HSE06 gives PdSb2 (Pnnm) a volume per atom of 24 Å^3/atom. Measurements on PdSb2 (Pa-3) find a volume of 22.51 Å³/atom (diffraction).
PBEsol predicts that SrAg2SiSTe3 (Cm) has a Debye temperature ΘD from the average sound velocity of 141.8 K.
PBEsol gives InGa3AsBi3 (Amm2) a formation energy of 0.0 eV/atom.
MACE-MPA-0 (machine-learned potential) predicts that MgRh2B2 (I4/mmm) has a bulk modulus B of 153 GPa.
PBEsol gives SrSiN2 (I-42d) a formation energy of -1.3 eV/atom.
r2SCAN-L gives In2AlN3 (P-3m1) (9 GPa) a volume per atom of 11 Å^3/atom.
r2SCAN predicts that CaCdCu4 (F-43m) has a formation energy of -0.1 eV/atom.
r2SCAN+rVV10 predicts that SrHfF6 (R-3m) has a formation energy of -4.1 eV/atom.
PBEsol gives Ti2B (R-3m) a volume per atom of 14 Å^3/atom.
HSE06 gives ZrTiPdIn (P4mm) a density of electronic states g(E) within roughly 0.2 eV on either side of the Fermi level of 0.728 states/eV per atom.
HSE06 predicts that TaNbMoSi6 (P2) has a volume per atom of 14 Å^3/atom.
PET-OMat-S+D3(BJ) (machine-learned potential) gives Cs2SnCl4I2 (I4/mmm) a shear modulus (VRH average) of 6.66 GPa, an E_Hill of 16.97 GPa, a second-order elastic constant C11 of 20.74 GPa, a second-order elastic constant C12 of 7.28 GPa, a second-order elastic constant C13 of 8.58 GPa and a second-order elastic constant C33 of 22.29 GPa.